Simulation summary

When the (010) surface of orthorhombic cesium thallium arsenide (Cs$_{2}$TlAs) in Amm2, No. 38 (8.4 Å thick layer) is calculated with DFT-r2SCAN, the ionization potential (IP) is 2.4 eV.

We ran DFT-HSE06 on a (100)-oriented film of intermetallic BaCaZn (thickness: approx. 14 Å, indexing: ordered cell, substitution: Cd for outermost Ca) and found that its work function φ is 2.7 eV.

When Ba2LaRuO6 in P-1 is calculated with AM05 (remark: not the ground state), the largest local spin magnetic moment μ$_{spin}$ is 1.947 μ_B. In experiments on it, the ordered moment is 1.96 μB (powder, for Ru, neutron diffraction).

We ran DFT-HSE06 on lanthanum replacing zirconium (LaZr) in orthorhombic ZrNbO$_{4}$F in P222$_{1}$, No. 17 (1 out of 4) (remark: doubtful: the moment doesn't fit the electron count, so bands are partly filled on this k-mesh) and found that its theoretical largest gap near E$_{F}$ is 4.519 eV, its theoretical E$_{gap}$ (HOMO-LUMO) is 0.000 eV, its cell spin magnetic moment is 0.500 μ_B and its largest local spin magnetic moment μ$_{spin}$ is 0.076 μ_B.

We ran DFT-HSE06 on monoclinic SnSi$_{4}$Ge$_{4}$C in Cm, No. 8 and found that its average volume per atom is 20 A^3/atom.

We ran r2SCAN+SOC on S substituting for As (site 2 of 2) in In8N3As5 in I-4m2 (1 in 10) and found that its electronic DOS in a window of about ±0.4 eV centered on the Fermi energy is 0.088 states/eV per atom.

When MgHfAs2 in R-3m is calculated with DFT-r2SCAN, the average volume per atom is 21 A^3/atom.

We ran DFT-PBEsol on the (100) surface of tetragonal BaMn$_{2}$PAs in I4mm, No. 107 (7.6 Å thick layer) and found that its specific surface energy is 1.3 J/m².

When indium replacing tin (InSn) (next to 1 Ge and 3 Sn) in trigonal tin germanide (Sn$_{5}$Ge$_{7}$) in P3, No. 143 (1 out of 15) is calculated with revTPSS (remark: doubtful: it includes the strain energy of another functional's geometry), the energy of substitution is 0.4 eV.

When a (100)-oriented film of intermetallic ZrMo$_{4}$ (~7 Å thick ({210} of the parent cubic lattice), outermost Mo replaced by Nb) is calculated with DFT-PBEsol, the work function φ is 4.2 eV.

We ran DFT-HSE06 on Tl5Br4I in C2/m and found that its a-axis lattice constant is 16.00 angstrom, its unit-cell edge length b is 4.826 angstrom, its c is 11.83 angstrom, its crystal density is 6.134 g/cc, its average distance from each atom to its closest neighbor is 3.381 angstrom and its interaxial angle β in the conventional cell is 119.5 °.

We ran DFT (LDA) on neutral interstitial iodine (I$_{\mathrm{i}}$) in hexagonal ruthenium iodide (RuI$_{3}$) in P6$_{3}$/mcm, No. 193 (24-site supercell, μ_I at the I-rich limit) (remark: doubtful: it includes the strain energy of another functional's geometry) and found that its formation energy E$_{f}$ is 0.2 eV.